anatase TiO2 by GFN1-xTB (tight binding) → atomic volume 10 Å^3/atom [lab value: volume 11.37 Å³/atom (298 K, diffraction)]
cubic antiperovskite Ca3NBi by PBE+D3(BJ) → calculated band-gap energy 0.4 eV